Within GGA-PBEsol, PtCo2 in Fd-3m (spins up-up-down-down) is found to have a calculated Eg of 0.00 eV.

Within DFT-LDA, PdTa₂O₆ in P4₂/mnm (fixed NiTa₂O₆ cell) (remark: doubtful: a missing or small moment may come from starting with too little spin, or none) is found to have a D(E) averaged from about 0.4 eV below to about 0.4 eV above EF of 0.450 states/eV per atom.

Within PET-OMat-S (machine-learned potential), Mg₂HgZnTe₄ in R3m is found to have a mean atomic volume of 33.8 Å^3/atom.

Within r²SCAN, Fe₇Al in I4/mmm (remark: doubtful) is found to have a mean atomic volume of 11.9 Å^3/atom.

Hf3ZrS2Se6 in P3m1 was studied in SOGGA11, where its effective mass of electrons equals 0.62 m_e.

Within r²SCAN, Ni₅Pd in P4/mmm is found to have a D(E) averaged from about 0.2 eV below to about 0.2 eV above EF of 1.284 states/eV per atom, a spin polarization near EF of -76.70 %, a polycrystalline shear modulus in the Voigt-Reuss-Hill approximation of 93.11 GPa, a Hill Young's modulus EH of 243.3 GPa, an elastic tensor component C11 of 346.0 GPa and an elastic tensor component C12 of 117.7 GPa.

Within r²SCAN, D022 niobium trialuminide (+2% (110) biaxial strain, out-of-plane dimension fixed) is found to have a D(E) averaged from about 0.2 eV below to about 0.2 eV above EF of 0.154 states/eV per atom, an avg. Fermi velocity vF of 2.916 10⁵ m/s, a strain energy of 13.51 meV atom⁻¹ and a half-trace of the in-plane stress tensor (compression negative) of 6.534 GPa.

Within GGA-PBEsol, CuAl2O4 in P-42m is found to have a ΔEf of -2.15 eV per atom. Measurements on CuAl2O4 (Fd-3m) find a formation enthalpy of -1823 kJ/mol, or -2.6984 eV/atom (298 K).

MgCd2Zn2O5 in P1 (-3% biaxial strain in the (001) plane, other dimensions held) was studied in GAM, where its calculated Eg equals 0.94 eV.

Within revTPSS, Hf₃GaN₂ in Immm is found to have a D(E) averaged from about 0.2 eV below to about 0.2 eV above EF of 0.281 states/eV per atom.

Within TM, gamma-silicon nitride in Fd-3m (+3% (111) biaxial strain) is found to have a calculated Eg of 2.68 eV. In the lab, unstrained Si3N4 (cubic spinel, Fd-3m) shows a band gap of 4.8 eV (powder, soft X-ray absorption and emission spectroscopy).

Within MACE-MPA-0 (machine-learned potential), Sc₄SbTe₂Se in I4/mmm is found to have a lowest zone-centre optic mode frequency (negative when imaginary) of 21.81 cm⁻¹.

NbMoTe₄ in Amm2 was studied in rev-vdW-DF2, where its ΔEf equals -0.34 eV per atom.

Within r²SCAN, V₂OH₂F₂ in C2/c (+1.2% [010]/[001] shear strain) is found to have a calculated Eg of 1.14 eV.

Tl₂PbBr₄ in C2/m (-3.6% [100] uniaxial strain, lateral dimensions fixed) was studied in r²SCAN, where its calculated minimum vertical band gap equals 2.329 eV.

Within PET-OMat-S (machine-learned potential), MnPt₇ in I4/mmm (+0.5% [110] uniaxial strain) is found to have a strain energy of 0.232 meV atom⁻¹ and an axial stress under uniaxial loading (tensile positive) of 0.914 GPa.

HfSn₂SSe₅ in P3m1 was studied in PET-OMat-S+D3(BJ) (machine-learned potential), where its K0 equals 34 GPa.

Yb₃InC in Pm-3m (-0.5% [111] uniaxial strain) was studied in CHGNet 0.3.0 (machine-learned potential), where its strain energy equals 0.086 meV atom⁻¹ and its axial stress under uniaxial loading (tensile positive) equals -0.218 GPa.

Within GGA-PBEsol, Sn₃Zn₃SeTe₅ in P2/m is found to have a mean atomic volume of 25.9 Å^3/atom.

CaIn₃ in Pm-3m was studied in MACE-MPA-0 (machine-learned potential), where its lowest zone-centre optic mode frequency (negative when imaginary) equals 65.33 cm⁻¹.

Within HSE, ordered MnSi₀.₅Ge₀.₅ in P2₁ is found to have a D(E) averaged from about 0.2 eV below to about 0.2 eV above EF of 0.414 states/eV per atom, a spin polarization near EF of -25.93 % and a largest local magnetic moment (spin contribution) of 3.890 Bohr magnetons.

RbZn₄P₃ in R-3m was studied in MACE-MPA-0 (machine-learned potential), where its polycrystalline shear modulus in the Voigt-Reuss-Hill approximation equals 22.37 GPa, its Hill Young's modulus EH equals 57.64 GPa, its elastic tensor component C11 equals 93.41 GPa, its elastic tensor component C12 equals 39.65 GPa, its elastic tensor component C13 equals 24.11 GPa and its elastic tensor component C33 equals 60.95 GPa.

Within GGA-PBEsol, VCu₃ in Fm-3m is found to have a K0 of 183 GPa.

Within GGA-PBEsol, ordered Mg₀.₈Zn₀.₂S in R3m is found to have a Debye temperature (elastic) of 342.7 K.

Within TM, Y₂Mo₂O₇ pyrochlore (at 15 GPa) is found to have a magnetic moment of 0.36 μB/atom.

Within rev-vdW-DF2, Sb₂Se₂Te in R3m (remark: doubtful) is found to have a hole effective mass mh* harmonically averaged over directions of 0.162 m_e.

Within TASK, SiCl₃ in R-3 (+1.5% [1-100]/[11-20] shear strain) is found to have a calculated Eg of 6.51 eV.

Within r²SCAN, Zr4Co2NiZn in R-3m is found to have a density of 7.609 g/cm³, an average nearest-neighbor distance of 2.724 Å, a lattice parameter along the a axis of 4.514 Å, a unit-cell parameter c of 22.52 Å and an average Zr-site bond length (14 nearest neighbors) of 2.968 Å.

Within GGA-PBEsol, PrTeCl in P4/nmm is found to have a K0 of 61 GPa.

Within BLYP, Ca₈InN₄ in R-3m (remark: doubtful: the average over energy may be far from the value at the Fermi level itself, and can even change the other way) is found to have a D(E) averaged from about 0.4 eV below to about 0.4 eV above EF of 0.388 states/eV per atom.

Within HSE06+BSE, C₂HgN₂ in I-42d (+3% [110]/[001] shear strain) is found to have a binding energy Eb of the lowest-energy direct exciton of 1.580 eV, a lowest optically allowed excitonic transition energy of 5.124 eV and a BSE refractive index at 589 nm of 1.739. Experiment gives unstrained C2HgN2 (tetragonal, I-42d) a refractive index of 1.645 (at 589 nm, single value for anisotropic crystal).

Within r²SCAN, Ir₆LiAl₅ in Cmmm is found to have a ΔEf of -1.00 eV per atom.